First-principles data

Formula; Symmetry; System; experimental value; Method; Remark; Result
As1 Cu1 Fr1; #12; -; -; DFT (r2SCAN); -; "length of lattice vector a 14.31 Å; b 4.183 Å; lattice parameter c 6.885 Å; volumetric mass density 6.141 g/cm^3; mean nearest-neighbor separation 2.751 Å; conventional unit cell angle β 108.4 deg"
Ag1 Sc1 Se2; #19; -; -; DFT (PBEsol); -; volume per atom 21.3 A^3/atom
SrAuF4; I4/mcm; Cl substituting for F, 1 in 16; -; HISS; -; density of states within about 0.4 eV of the Fermi energy 0.438 states/eV per atom
(10-10)-oriented Cu1 Nb2 Zn3 surface; #194; 13.0 Å thick; -; hybrid DFT (HSE06); -; calculated bandgap 0.00 eV
S2 Ta3; #139; neutral carbon interstitial, 25 atoms per supercell, pure elements as reference; -; r2SCAN+D3(BJ); -; E_f 1.89 eV
In8 Po1 S7 Se4; #1; two solute atoms far from each other; -; MS1; doubtful: it includes the strain energy of another functional's geometry; pair binding energy (negative = bound) -0.041 eV
Cd4 Hg4 S5 Se2 Te1; #8; -; -; hybrid DFT (HSE06); -; calculated bandgap 0.51 eV
Se8 Ti1 Zr3; #166; -; -; rev-vdW-DF2; -; "density of states within about 0.4 eV of the Fermi energy 0.179 states/eV per atom; G_H 14.86 GPa; E_VRH 38.69 GPa; elastic modulus C11 104.8 GPa; elastic modulus C12 23.60 GPa; elastic modulus C13 10.48 GPa"
Al3 As2 Ga1 P2; #6; -; -; DFT (r2SCAN); -; bulk modulus 83 GPa
Cu2 Hf1 Ti3; #99; neutral vacant copper site (13-fold site), 24 atoms per supercell, pure elements as reference; -; DFT (PBEsol); -; E_f 1.36 eV
Co1 La2 N1 Ni1; #123; neutral vacant nitrogen site, 30-atom supercell; -; hybrid DFT (HSE06); -; density of states within about 0.4 eV of the Fermi energy 0.412 states/eV per atom
CdZn3O4; P21; neutral O vacancy (site 3 of 4), 32-atom cell; CdZn3O4 (alloy, P63mc): band gap = 2.46 eV (film, near-band-edge luminescence); DSH; -; "calculated largest spacing between adjacent energy levels near the Fermi level 3.146 eV; calculated occupied-unoccupied gap 3.146 eV"
orthorhombic potassium metaniobate; -; calcium substitutional on potassium, 1 out of 6; -; optB88-vdW; doubtful: it includes the strain energy of another functional's geometry; substitution energy -1.98 eV
Ga1 Pd9 Sn2; #123; -; -; DFT (PBEsol); -; formation enthalpy -0.52 eV/atom
Al8P7As; Amm2; neutral P vacancy (site 2 of 5), 32-atom cell, from the pure elements; -; DFT (PBEsol); -; E_f 4.10 eV
Ba3 O9 Sn2 Ti1; #164; gallium substitutional on tin, 1 out of 4; -; hybrid DFT (HSE06); doubtful: it includes the strain energy of another functional's geometry; substitution energy 2.25 eV
CrPd8; I4/mmm; (100) surface, 4.1 Å film; -; hybrid DFT (HSE06); not the ground state; "density of states within about 0.2 eV of the Fermi energy 0.576 states/eV per atom; spin polarisation in the vicinity of the Fermi level 56.63 %; largest local magnetic moment (spin contribution) 3.532 μ_B"
Al1 As3 Ga3 Sb1; #38; -; -; DFT (r2SCAN); -; average bond length from As to its 4 closest atoms 2.486 Å
(010)-oriented Ru1 Si1 Y1 surface; #62; 4.3 Å thick; -; BEEF-vdW; doubtful: it includes the strain energy of another functional's geometry; surface energy γ 1.66 J/m²
(11-20)-oriented Al3 In1 P3 Sb1 surface; #160; 8.1 Å thick; -; hybrid DFT (HSE06); -; IP 5.58 eV
CrIr2Rh; P4/mmm; neutral Rh vacancy, 32-atom cell; -; DFT (PBEsol); -; "density of states within about 0.4 eV of the Fermi energy 0.896 states/eV per atom; spin polarisation in the vicinity of the Fermi level 34.69 %; largest local magnetic moment (spin contribution) 1.678 μ_B"
CdHgSTe; Pm; neutral Hg-on-Cd antisite (next to 2 S and 2 Te), 24-atom cell; -; r2SCAN+D3(BJ)-ATM; -; calculated occupied-unoccupied gap 0.000 eV
Co3 Ir1 Nb2; #194; neutral vacant cobalt site, 36 atoms per supercell, pure elements as reference; -; SevenNet-0 (machine-learned potential); -; E_f 1.26 eV
Dy1 K3 O8 V2; #164; -; a = 5.902, c = 7.605 Å (293 K, diffraction); DFT (PBEsol); not the ground state; "length of lattice vector a 5.898 Å; lattice parameter c 7.518 Å"
Cu2ZnSnS4; Pmn21; -; -; B3LYP; doubtful; calculated largest spacing between adjacent energy levels near the Fermi level 1.512 eV
Ga1 Hf2 N1; #166; lead substitutional on hafnium, 1 out of 14; -; MS-B86bl; doubtful: it includes the strain energy of another functional's geometry; substitution energy 3.16 eV
P1 S3 Sr1; #14; antimony substitutional on sulfur (site 1 of 3), 1 out of 24; -; TASK; -; "net magnetic moment of the simulation cell (spin only) 1.007 μ_B; largest local magnetic moment (spin contribution) 0.345 μ_B"
HfMnO4; P2/c; neutral O vacancy (next to 1 Hf and 2 Mn), 24-atom cell; -; hybrid DFT (HSE06); not the ground state; "calculated largest spacing between adjacent energy levels near the Fermi level 2.042 eV; calculated occupied-unoccupied gap 2.042 eV; net magnetic moment of the simulation cell (spin only) 14 μ_B; largest local magnetic moment (spin contribution) 3.670 μ_B"
C3 W2 Zr2; #166; molybdenum substitutional on tungsten, 1 out of 8; -; DFT (r2SCAN); -; substitution energy -0.15 eV
Co3 Ir1 Te8; #12; -; -; DFT (LDA); doubtful: it includes the strain energy of another functional's geometry; formation enthalpy -0.25 eV/atom
vanadium(IV) oxide(R); -; rhodium substitutional on vanadium, 1 out of 8; -; HISS; -; "net magnetic moment of the simulation cell (spin only) 6 μ_B; largest local magnetic moment (spin contribution) 1.161 μ_B"
Fe2 Gd1; #227; neutral carbon interstitial, 24-atom supercell; -; DFT (r2SCAN); -; "density of states within about 0.4 eV of the Fermi energy 0.755 states/eV per atom; spin polarisation in the vicinity of the Fermi level -46.79 %; net magnetic moment of the simulation cell (spin only) 85.04 μ_B; largest local magnetic moment (spin contribution) 6.556 μ_B"